Calculated properties

- YBiNb2O8 (I-4, tetragonal): DFT (LDA) average volume per atom 12.3 Å³ per atom
- orthorhombic perovskite strontium molybdenum trioxide (Imma, orthorhombic): PET-OMat-S (machine-learned potential) average volume per atom 13.3 Å³ per atom
- CaAl2Te4 (P4/nbm, tetragonal): GAM average volume per atom 34.2 Å³ per atom
- Cd2SPo (I-42d, tetragonal): WC average volume per atom 30.6 Å³ per atom
- Hf5Al (P-62m, hexagonal): DFT (r2SCAN) average volume per atom 21.1 Å³ per atom
- Zn3SiGe2P6 (C2, monoclinic): DFT-PBEsol average volume per atom 19.3 Å³ per atom
- Y6CoSb2 (P-62m): SOGGA11 average volume per atom 28.2 Å³ per atom
- Tl2ZrCl4Br2 (C2/m): DFT (r2SCAN) average volume per atom 30.4 Å³ per atom
- AgGa2AsS2 (F222, orthorhombic): DFT-PBEsol average volume per atom 21.6 Å³ per atom
- Sr2In3GaS8 (P222): DFT-PBEsol average volume per atom 24.7 Å³ per atom
- InRuGa (Cmcm): PET-OMat-S (machine-learned potential) average volume per atom 17.2 Å³ per atom
- In3AlGa2N5As (Cm, monoclinic): PET-OMat-S (machine-learned potential) average volume per atom 15.3 Å³ per atom
- ZnAs4 (P21/c): DFT-PBEsol average volume per atom 21.4 Å³ per atom
- InSnBi (P3m1, trigonal): SevenNet-l3i5 (machine-learned potential) average volume per atom 29.4 Å³ per atom
- Ga2AlAsS3 (Cm, monoclinic): DFT (r2SCAN) average volume per atom 22.5 Å³ per atom
- Ba4Ca8Al3Pb (Cm, monoclinic): DFT (r2SCAN) average volume per atom 40.3 Å³ per atom
- Sr2TiRuO6 (Fm-3m): DFT-PBEsol average volume per atom 11.8 Å³ per atom
- Rb2CaH4 (I4/mmm, tetragonal): MACE-MPA-0+D3(BJ) (machine-learned potential) average volume per atom 20.4 Å³ per atom; vs lab value: volume = 21.43 Å³/atom (diffraction)
- Y2CoGa2 (C2/m): DFT-PBEsol average volume per atom 19.6 Å³ per atom
- Ti2Au (I4/mmm, tetragonal): DFT-PBEsol average volume per atom 16.6 Å³ per atom
- ordered Ba0.75Sr0.25 (C2/m, monoclinic): PET-MAD-S 1.6 (machine-learned potential) average volume per atom 63.4 Å³ per atom
- Zr2Nb2Pd (I4/mmm, tetragonal): MACE-MPA-0 (machine-learned potential) average volume per atom 19.3 Å³ per atom
- CoNiCu (P4mm, tetragonal): DFT (r2SCAN) average volume per atom 10.9 Å³ per atom
- MgYPd5P2 (P4/mmm, tetragonal): mBEEF average volume per atom 15.6 Å³ per atom
- Li3Sb (Immm): DFT (r2SCAN) average volume per atom 17.5 Å³ per atom; vs lab value: Li3Sb (Fm-3m): volume = 17.64 Å³/atom (diffraction)
- Mg2VI6 (C2/m, monoclinic): r²SCAN+rVV10 average volume per atom 33.6 Å³ per atom
- Lu4Te3S4 (C2/m, monoclinic): MACE-MPA-0 (machine-learned potential) average volume per atom 26.2 Å³ per atom
- Mo2ReSSe5 (Cm, monoclinic): r²SCAN+D3(BJ) average volume per atom 19.8 Å³ per atom
- NaLiWO4 (R3, rhombohedral): DFT-PBEsol (remark: doubtful: the cell isn't fully relaxed) average volume per atom 15.8 Å³ per atom
- BaSrFe2Rh2P4 (C222): MACE-MPA-0 (machine-learned potential) average volume per atom 18.5 Å³ per atom
- Ca4Mg5Sc (P4/mmm): MACE-MPA-0 (machine-learned potential) average volume per atom 29.3 Å³ per atom
- Ba2Sr2Au2O (I4/mmm, tetragonal): MACE-MPA-0 (machine-learned potential) average volume per atom 33.1 Å³ per atom